DFT-PBEsol predicts that K$_{4}$AlTaCl$_{12}$ (R-3m) (biaxially strained by +2.4% in the (10-10) plane) has an atomic volume of 27.3 Å³/atom. DFT (LDA) predicts that MoMn$_{2}$Si (Fm-3m) has an atomic volume of 11.6 Å³/atom. DFT-r2SCAN gives InAgSi$_{2}$O$_{6}$ (I-42m) an atomic volume of 9.2 Å³/atom. DFT-PBE gives InGa4As5 (R3m) (+1.6% uniaxial strain along [1-100]) an atomic volume of 25.1 Å³/atom. rigid-ion Morse (force field) gives ordered BaZr$_{0.5}$Ti$_{0.5}$O$_{3}$ (P4mm) (biaxially strained by -1.5% in the (001) plane) (remark: doubtful) an atomic volume of 13.5 Å³/atom. DFT-PBEsol gives rhombohedral AgAlPt3O8 (R3m) (+2% biaxial strain parallel to (0001)) an atomic volume of 11.9 Å³/atom. rev-vdW-DF2 predicts that Ti$_{2}$ZrS$_{3}$Se$_{3}$ (P3m1) has an atomic volume of 21.2 Å³/atom. PBE+D3 gives α-SnO (P4/nmm) an atomic volume of 18.4 Å³/atom. Experimentally, it has a volume of 18.13 Å³/atom (296 K, diffraction). DFT-PBE predicts that Hf$_{2}$ZrMoO$_{8}$ (P2) has an atomic volume of 14.0 Å³/atom. SevenNet-l3i5 (machine-learned potential) predicts that InGaNSb (R3m) has an atomic volume of 22.5 Å³/atom. DFT-PBE gives ordered Ge$_{0.25}$Si$_{0.75}$ (P-4m2) (biaxially strained by -3% in the (100) plane) an atomic volume of 20.4 Å³/atom. PBE+D3(BJ) predicts that ordered AuGaS$_{1.5}$Se$_{0.5}$ (P3m1) has an atomic volume of 21.6 Å³/atom.